DFT results

AuCoO2(11-20) surface [R-3m, no. 166], film thickness 4.3 Å by DFT-r2SCAN -> computed energy band gap 0.00 eV
zinc-blende CuCl [F-43m] by DFT-HSE06 -> computed energy band gap 1.74 eV; vs experiment: band gap = 3.5 eV (direct, approximate)
ordered W0.5Mo0.5C [Imm2, no. 44] by DFT-HSE06 -> computed energy band gap 0.00 eV; vs experiment: W0.5Mo0.5C (hexagonal, P-6m2): band gap = 0 eV (a metal, no gap)
ordered Mg0.5Zn0.5S(110) surface [I-42d, no. 122], film thickness 7.8 Å by HISS -> computed energy band gap 4.56 eV
In3Al2N2P3 [Imm2], (010) surface, 3.8 Å film by DFT-HSE06 -> computed energy band gap 1.25 eV
CuInGa3(010) surface [P2_1/m, no. 11], film thickness 7.8 Å by r2SCAN+SOC -> computed energy band gap 0.00 eV
HfFe4Ge6 [I-42m], (001) surface, 13.0 Å film by DFT-HSE06 -> computed energy band gap 0.64 eV
Ca2CuFeO3Se [P4/nmm] by DFT-r2SCAN -> computed energy band gap 0.00 eV
SrIr4Ga2Ge4 [I-42m, no. 121] by HISS -> computed energy band gap 0.44 eV
Fe2GeO5(001) surface [Cmcm, no. 63], film thickness 14.2 Å by DFT-PBEsol -> computed energy band gap 0.00 eV
Mg5CdLa8Ge2 [I4/mmm] by SG4 -> computed energy band gap 0.00 eV
MgYPd2 [P4/mmm] by r2SCAN+D3(BJ) -> computed energy band gap 0.00 eV
Ca4Ga2N(110) surface [I4_1/amd, no. 141], film thickness 8.4 Å by WC -> computed energy band gap 0.00 eV
Ta5W4Ru, (110) film, about 9 Å thick, with Cu for the outermost Ru by HSEsol -> computed energy band gap 0.00 eV
MgMn2Rh3(110) surface [P4/mmm, no. 123], film thickness 8.5 Å by DFT-HSE06 -> computed energy band gap 0.00 eV
YTe2, thin film exposing the (100) face, thickness ~11 Å, Se replacing the outermost Te atoms by DFT-HSE06 -> computed energy band gap 0.00 eV
Sc3GaN4 [C2/m], (010) surface, 7.8 Å film by HSE12+SOC -> computed energy band gap 2.14 eV
Sb3Te2Se2(110) surface [C2/m, no. 12], film thickness 12.2 Å by HISS -> computed energy band gap 0.00 eV
Ag3CuAl2 [P4mm], (110) surface, 4.3 Å film by HSEsol -> computed energy band gap 0.00 eV
HfSiC2(010) surface [Pmc2_1, no. 26], film thickness 6.2 Å by GW (G₀W₀@r2SCAN) -> computed energy band gap 1.56 eV
1T'-WTe2 [P21/m], sheet, 1 layer by rVV10 -> computed energy band gap 0.00 eV; vs experiment: WTe2 (1T' monolayer, Pmn21): band gap = 0.06 eV (monolayer, film, doped, ARPES)
potassium tetrafluoronickelate(II) [I4/mmm, no. 139], (001) facet, film thickness 19.4 Å by DFT-HSE06 (remark: not the ground state) -> computed energy band gap 5.37 eV
RbLiZnO2 [C2/m, no. 12] by GAM -> computed energy band gap 2.44 eV
AuSnSb [F-43m, no. 216] by HISS -> computed energy band gap 0.00 eV